DFT results

Crystal & Symmetry & System & Functional & Remark & Result & observed \\
\hline
CsSb & P63/mmc & - & HSEsol & - & calculated band gap 0.00 eV & CsSb (P212121): band gap 0.8 eV \\
hexagonal Laves phase ScFe₂ & - & -3% (101̄0) biaxial strain & DFT (PBEsol) & - & DOS near E_F (about ±0.4 eV) 0.993 states/eV per atom; spin polarisation in the vicinity of the Fermi level 0.50 %; maximum spin magnetic moment on a single atom 1.313 μ_B; average in-plane normal stress (+ tensile, − compressive) -8.732 GPa & - \\
ScIn₂GaN₄ & Cm & -1% (001) biaxial strain & DFT (PBEsol) & - & d_max from Sc to its first coordination shell 2.126 angstrom; strain along the (001) plane normal 0.969 % & - \\
CoPtSi₂ & P4mm & - & DFT (LDA) & - & calculated band gap 0.00 eV & - \\
Tl₂Cr₄O₉ & P3̄c1 & - & PBE+U & - & ΔE_f -1.85 eV/atom & - \\
T′-Pr₂CuO₄ & I4/mmm & +1% (001) biaxial strain & MACE-MPA-0 (machine-learned potential) & - & strain energy per atom 2.788 meV atom⁻¹; average in-plane normal stress (+ tensile, − compressive) 3.107 GPa & - \\
C14 Laves phase NbFe₂ & P6₃/mmc & - & MACE-MPA-0 (machine-learned potential) & - & volume 13.3 Å³ per atom & - \\
NaAuC₂N₂ & R3̄ & - & DFT (r2SCAN) & doubtful & direction-averaged hole mass m_h (harmonic mean) 0.423 m₀ & - \\
ordered In₀.₅Ga₀.₅N & Cm & uniaxial ε_[010] = -1.5%, ε_⊥ = 0 & DFT (PBE) & - & calculated direct band gap 0.349 eV & In0.5Ga0.5N (alloy, wurtzite, P63mc): band gap 1.75 eV (film, 295 K, optical absorption) \\
beta-quartz GeO₂ & P6₂22 & - & HSE03 & - & calculated direct band gap 5.081 eV & GeO2 (rutile, P42/mnm): band gap 4.68 eV (10 K, optical absorption) \\
ordered TiSi₀.₅Ge₀.₅ & Pmma & +3% (100) biaxial strain & DFT (LDA) & - & DOS near E_F (about ±0.2 eV) 0.412 states/eV per atom; strain energy per atom 10.66 meV atom⁻¹; average in-plane normal stress (+ tensile, − compressive) 3.735 GPa & - \\
HfZrW₂Re₂ & Imm2 & - & DFT (PBEsol) & - & volume 17.5 Å³ per atom & - \\